Simulation summary

COTl2 (P3m1) by DFT (PBE) → volume 19.2 Å³/atom
orthorhombic GeN2Zn (Pna21) by PET-OMat-S+D3(BJ) (machine-learned potential) → volume 11.5 Å³/atom; vs experimental value: volume 11.40 Å³/atom (diffraction)
MoSSe3Ta (P3m1) by PBE+D3(BJ) → volume 19.9 Å³/atom
MgO5Ti2 (Cmc21) by SevenNet-l3i5 (machine-learned potential) → volume 11.7 Å³/atom; vs experimental value: MgO5Ti2 (Cmcm): volume 11.37 Å³/atom (diffraction)
ordered Al0.75Ga0.25Sb (P-43m), pressure: 6 GPa by DFT (PBE) → volume 27.4 Å³/atom
Pb3GeSi6 (R3m) by DFT (PBE) → volume 27.1 Å³/atom
ordered SrZr0.5Ti0.5O3 (I4/m), under biaxial strain of +1.5% in the (110) plane by rigid-ion Morse (force field) → volume 13.3 Å³/atom
As3Ga4N (P3m1) by GFN1-xTB (tight binding) → volume 21.2 Å³/atom
ordered Sn0.25Ge0.75O2 (R-3) by rigid-ion Morse (force field) → volume 9.5 Å³/atom
Al2As5In4Sb (Cm), under biaxial strain of -2% in the (100) plane by r2SCAN meta-GGA → volume 26.8 Å³/atom
SnZnO2 (P21/m) by PBE+D3(BJ) → volume 15.1 Å³/atom
YScGaN3 (Imm2), -3% biaxial strain in the (001) plane by DFT (PBEsol) → volume 11.3 Å³/atom
Ta (Fm-3m) by DFT-LDA → volume 17.7 Å³/atom; vs experimental value: Ta (P-421m): volume 18.34 Å³/atom (diffraction)
O6Pb2SnTi (Pmm2) by r2SCAN meta-GGA → volume 13.2 Å³/atom
antiperovskite Ca3OPb by DFT (PBEsol) → volume 22.1 Å³/atom; vs experimental value: volume 22.77 Å³/atom (diffraction)
Cr3Ge2 (P-6m2) by r2SCAN meta-GGA → volume 13.7 Å³/atom
ordered In0.5Ga0.5Se0.75Te0.25 (P3m1), under biaxial strain of -4.5% in the (0001) plane by PBE+D3 → volume 27.2 Å³/atom
ordered MgS0.5Te0.5 (P3m1), under biaxial strain of -2% in the (11-20) plane by DFT (PBE) → volume 28.4 Å³/atom
alpha-quartz GeO2 (P3221) by DFT (PBE) → volume 14.3 Å³/atom; vs experimental value: volume 13.54 Å³/atom (298 K, diffraction)
Br3Mg2PbSb (P4/mmm), pressure: 0.5 GPa by DFT-LDA → volume 28.0 Å³/atom
hexagonal delafossite CuO2Sc, under biaxial strain of -1% in the (0001) plane by DFT (PBE) → volume 12.9 Å³/atom; vs experimental value: unstrained CuO2Sc (P63/mmc): volume 12.78 Å³/atom (11 K, diffraction)
ordered InAl0.5Ga0.5O3 (Cm), under biaxial strain of +0.75% in the (001) plane by MACE-MPA-0 (machine-learned potential) → volume 12.7 Å³/atom
B2 AuCd (Pm-3m) by r2SCAN meta-GGA → volume 18.9 Å³/atom; vs experimental value: volume 18.30 Å³/atom (diffraction)
Mn (Fm-3m) by PBE+rVV10L (remark: doubtful) → volume 10.6 Å³/atom; vs experimental value: Mn (I-43m): volume 12.20 Å³/atom (diffraction)
C7Nb3Ta4 (R-3m) by DFT (PBE) → volume 11.2 Å³/atom
Mg6S4SeTe (R3) by PBE+D3 → volume 25.1 Å³/atom
CeCu2Ge2 (I4/mmm) by PET-OMat-S (machine-learned potential) → volume 17.6 Å³/atom
ordered W0.5Mo0.5O3 (Cmm2), pressure: 6 GPa by DFT (PBE) → volume 13.8 Å³/atom
Cr4FeMnS8 (F-43m), uniaxially strained by -1% along [110] by SevenNet-0 (machine-learned potential) (remark: not the ground state) → volume 17.8 Å³/atom
Al2GaIn3P6 (P3m1) by PET-OMAD-S (machine-learned potential) → volume 22.8 Å³/atom
Al2As2GaP (Immm), pressure: 2 GPa by GFN1-xTB (tight binding) → volume 17.0 Å³/atom
CsCl-type FeRh by DFT (PBEsol) → volume 13.0 Å³/atom; vs experimental value: volume 13.41 Å³/atom (diffraction)